{"formula": "In3GaAlSb5", "sg": "Imm2", "case": "(100)-oriented surface, film 6.8 angstroms in thickness", "xc": "PBEsol", "calculated band gap [eV]": 0.0}
{"formula": "Ge3SSe5", "sg": "P31m", "xc": "HSE06+D3(BJ)", "calculated band gap [eV]": 0.5}
{"formula": "Ag2SiSe3", "sg": "Cm", "xc": "HSE06", "calculated band gap [eV]": 0.6}
{"formula": "Cd3SSe2", "sg": "Cc", "case": "(010)-oriented surface, film 19.1 angstroms in thickness", "xc": "HSE06", "calculated band gap [eV]": 1.9}
{"formula": "Mg2Rh6C", "sg": "Fm-3m", "case": "(111)-oriented surface, film 18.1 angstroms in thickness", "xc": "r²SCAN", "calculated band gap [eV]": 0.0}
{"formula": "Zn4SiGeO8", "sg": "I-4", "xc": "LDA", "calculated band gap [eV]": 2.3}
{"formula": "TaPtS2Se2", "sg": "Cm", "case": "2D form, 4 ML", "xc": "HSE12s", "calculated band gap [eV]": 0.0}
{"formula": "Hf2TaS5Te", "sg": "Cm", "case": "2D form, layer count 1", "xc": "HSEsol", "calculated band gap [eV]": 0.0}
{"formula": "LaInZnSe3", "sg": "P21/m", "xc": "AM05", "calculated band gap [eV]": 1.2}
{"formula": "Hf4O", "case": "film with its surfaces parallel to the (010) planes, approximately 14 Å thick", "xc": "PBEsol", "calculated band gap [eV]": 0.0}
{"formula": "CuIn2AsSe2", "sg": "I-4m2", "case": "(100)-oriented surface, film 8.4 angstroms in thickness", "xc": "HSE06", "calculated band gap [eV]": 0.8}
{"formula": "K2Na2PdPtAs4", "sg": "C2/m", "xc": "HSE06", "remark": "doubtful: the k-points may have missed a band edge, or a crossing of bands", "calculated band gap [eV]": 1.3}
{"formula": "Cs2In2As2O", "sg": "C2/m", "case": "(110) surface, 12.1 Å film", "xc": "HSE12", "calculated band gap [eV]": 1.8}
{"formula": "Sr3Rh4Zn2", "sg": "C2/m", "case": "(001)-oriented surface, film 8.3 angstroms in thickness", "xc": "r²SCAN", "calculated band gap [eV]": 0.0}
{"formula": "CdAt2", "sg": "C2/m", "xc": "HSE06", "calculated band gap [eV]": 2.2}
{"formula": "Mg5In", "sg": "Amm2", "xc": "AM05", "calculated band gap [eV]": 0.0}
{"formula": "Sc6Sb5Se", "sg": "C2/m", "case": "(010) surface, 12.2 Å film", "xc": "PBEsol", "calculated band gap [eV]": 0.0}
{"formula": "Zn2MnNbO6", "sg": "P1", "xc": "r²SCAN+rVV10", "calculated band gap [eV]": 0.7}
{"formula": "Sn5As4P", "sg": "I4/mmm", "case": "(100)-oriented surface, film 4.0 angstroms in thickness", "xc": "HSE06", "calculated band gap [eV]": 0.0}
{"formula": "Sc8Pt4Cu2ZnCd", "sg": "P2/m", "xc": "HISS+SOC", "calculated band gap [eV]": 0.0}
{"formula": "Y3Ni2CuAl3", "sg": "P-62m", "case": "(10-10) surface, 6.0 Å film", "xc": "vdW-DF3-opt2", "calculated band gap [eV]": 0.0}
{"formula": "InAlSbAs", "sg": "P3m1", "case": "(11-20)-oriented surface, film 13.0 angstroms in thickness", "xc": "HSE06", "calculated band gap [eV]": 1.4}
{"formula": "In3AlN3P", "sg": "Cm", "case": "(010)-oriented surface, film 3.6 angstroms in thickness", "xc": "HSEsol", "calculated band gap [eV]": 0.0}
{"formula": "HfPd2O6", "sg": "P-31m", "xc": "evGW@r²SCAN", "calculated band gap [eV]": 2.9}
{"formula": "Hf6GaBi2", "sg": "P-62m", "case": "(10-10)-oriented surface, film 6.6 angstroms in thickness", "xc": "PBEsol", "calculated band gap [eV]": 0.0}
{"formula": "In4GaAs5", "sg": "I-4", "xc": "WC", "calculated band gap [eV]": 0.0, "experiment": "In0.8Ga0.2As (alloy, zinc blende, F-43m): band gap 0.51 eV (film, 300 K, photoluminescence)"}
{"formula": "Ba2CaWO6", "sg": "C2/m", "case": "(010)-oriented surface, film 11.8 angstroms in thickness", "xc": "HSE06", "calculated band gap [eV]": 4.0, "experiment": "bulk Ba2CaWO6 (I4/m): optical gap 3.6 eV (at room temperature, from the onset of optical absorption)"}
{"formula": "GaAl2N3", "sg": "Cc", "xc": "PBEsol", "calculated band gap [eV]": 3.2, "experiment": "GaAl2N3 (alloy, P63mc): band gap 4.87 eV (film, optical transmittance and reflectance)"}
{"formula": "BaSr2CaS4", "sg": "Cmmm", "xc": "HSE06", "calculated band gap [eV]": 3.2}
{"formula": "Sc5NiAg4", "case": "film with its surfaces parallel to the (110) planes, ~9 Å thick, indexed on the ordered crystal's axes, outermost Ag replaced by Cu", "xc": "HSE06", "calculated band gap [eV]": 0.0}
{"formula": "double perovskite Ca2AlTaO6", "case": "(010)-oriented surface, film 10.8 angstroms in thickness", "xc": "mTASK", "calculated band gap [eV]": 4.7}
{"formula": "Pt3Ni", "case": "film with its surfaces parallel to the (100) planes, thickness ≈ 8 Å, W substituted for the outermost Ni", "xc": "WC", "calculated band gap [eV]": 0.0}